Simulation summary

B2PAs (I-42d, #122), -4.5% [110] uniaxial strain, lateral dimensions fixed by DFT (r2SCAN) (remark: without LO-TO splitting) => highest Γ-point phonon frequency 837 1/cm
AgNCO (P21/m, #11), ε_biax = -1% in the (001) plane by HSE06+D3 (remark: without LO-TO splitting) => highest Γ-point phonon frequency 2309 1/cm; vs lab value: unstrained AgNCO (P21/m): highest zone-centre phonon 2152 cm⁻¹ (powder, FT-IR absorption)
Ru3Al (Fm-3m, #225), lattice parameters set to Fe3Al values by DFT (r2SCAN) (remark: without LO-TO splitting) => highest Γ-point phonon frequency 384 1/cm
GaB3As2PSb (Cm, #8) by DFT (r2SCAN) (remark: without LO-TO splitting) => highest Γ-point phonon frequency 674 1/cm
Si4S7O (P1, #1), lattice parameters set to Ge4S7O values by DFT (r2SCAN) (remark: without LO-TO splitting) => highest Γ-point phonon frequency 992 1/cm
ordered Sn0.5Ge0.2Si0.3 (Imm2, #44), under biaxial strain of -2.4% in the (100) plane, other dimensions fixed by MACE-MPA-0 (machine-learned potential) (remark: without LO-TO splitting) => highest Γ-point phonon frequency 392 1/cm
MnCoNi4 (Pmm2, #25), under an applied pressure of 5 GPa by PET-OMat-S (machine-learned potential) (remark: without LO-TO splitting) => highest Γ-point phonon frequency 297 1/cm
Cr4Ga (I4/m) by MACE-MPA-0 (machine-learned potential) (remark: without LO-TO splitting) => highest Γ-point phonon frequency 253 1/cm
ordered CuIn0.5Al0.5S2 (I-42m, #121) by PET-OMat-S (machine-learned potential) (remark: without LO-TO splitting) => highest Γ-point phonon frequency 434 1/cm
Sr2ScAgO4 (P4/mmm, #123) by DFT (PBEsol) (remark: without LO-TO splitting) => highest Γ-point phonon frequency 649 1/cm
manganese hexafluorotitanate (Fm-3m, #225), +2% uniaxial strain parallel to [111] by hybrid DFT (HSE06) (remark: without LO-TO splitting) => highest Γ-point phonon frequency 660 1/cm
In2Al3GaAs4P2 (Cm, #8), under an applied pressure of 2 GPa by DFT (r2SCAN) (remark: without LO-TO splitting) => highest Γ-point phonon frequency 399 1/cm
MgPt5As (P4/mmm, #123) by hybrid DFT (HSE06) (remark: without LO-TO splitting) => highest Γ-point phonon frequency 269 1/cm
AuLi4 (I4/mmm, #139) by DFT (PBEsol) (remark: without LO-TO splitting) => highest Γ-point phonon frequency 415 1/cm
Nb5VMo2 (C2, #5), -1.5% uniaxial strain parallel to [100] by PET-OMat-S (machine-learned potential) (remark: without LO-TO splitting) => highest Γ-point phonon frequency 242 1/cm
L12 Ni3Ge, +1.6% [111] uniaxial strain, lateral dimensions fixed by DFT (PBEsol) (remark: without LO-TO splitting) => highest Γ-point phonon frequency 294 1/cm
Ti2PdTe3Se3 (R3, #146) by rVV10 (remark: without LO-TO splitting) => highest Γ-point phonon frequency 263 1/cm
LaY2O4I (P4/mmm), on the lattice of LaSb2O4I by DFT (r2SCAN) (remark: without LO-TO splitting) => highest Γ-point phonon frequency 552 1/cm
V2Pd (P4/nmm, #129), under an applied pressure of 6 GPa by PET-OMat-S (machine-learned potential) (remark: without LO-TO splitting) => highest Γ-point phonon frequency 321 1/cm
NbCo4Al (F-43m, #216), +1.5% [001] uniaxial strain, lateral dimensions fixed by DFT (r2SCAN) (remark: without LO-TO splitting) => highest Γ-point phonon frequency 387 1/cm
Hf4Ru (I4/m, #87), under an applied pressure of 6 GPa by SevenNet-0 (machine-learned potential) (remark: without LO-TO splitting) => highest Γ-point phonon frequency 118 1/cm
YbCo2 (Fd-3m, #227) by DFT (PBEsol) (remark: doubtful; without LO-TO splitting) => highest Γ-point phonon frequency 275 1/cm
Hg2SnPbP4 (I-4, #82) by DFT (PBEsol) (remark: without LO-TO splitting) => highest Γ-point phonon frequency 323 1/cm
Cd2Fe3Si (R-3m, #166) by DFT (r2SCAN) (remark: without LO-TO splitting) => highest Γ-point phonon frequency 414 1/cm
HfTi4NbN6 (P4/mmm, #123) by DFT (PBEsol) (remark: without LO-TO splitting) => highest Γ-point phonon frequency 622 1/cm
KSr2O6I (R-3, #148) by DFT-LDA (remark: without LO-TO splitting) => highest Γ-point phonon frequency 675 1/cm
CuAlSTe (I212121, #24) by DFT (r2SCAN) (remark: without LO-TO splitting) => highest Γ-point phonon frequency 391 1/cm
SrPdCuGe2 (I-4m2, #119), under an applied pressure of 16 GPa by DFT (r2SCAN) (remark: without LO-TO splitting) => highest Γ-point phonon frequency 267 1/cm
PtAlSn (F-43m) by DFT (PBEsol) (remark: without LO-TO splitting) => highest Γ-point phonon frequency 223 1/cm
NiCuGa2 (I-4m2) by DFT (r2SCAN) (remark: without LO-TO splitting) => highest Γ-point phonon frequency 233 1/cm
scheelite lutetium orthovanadate, ε_biax = +1% in the (110) plane by DFT (PBEsol) (remark: without LO-TO splitting) => highest Γ-point phonon frequency 827 1/cm; vs lab value: unstrained LuVO4 (I41/a): highest zone-centre phonon 830 cm⁻¹ (Raman)
molybdenum monoboride (I41/amd, #141), under biaxial strain of +1.6% in the (100) plane, other dimensions fixed by DFT (PBEsol) (remark: without LO-TO splitting) => highest Γ-point phonon frequency 659 1/cm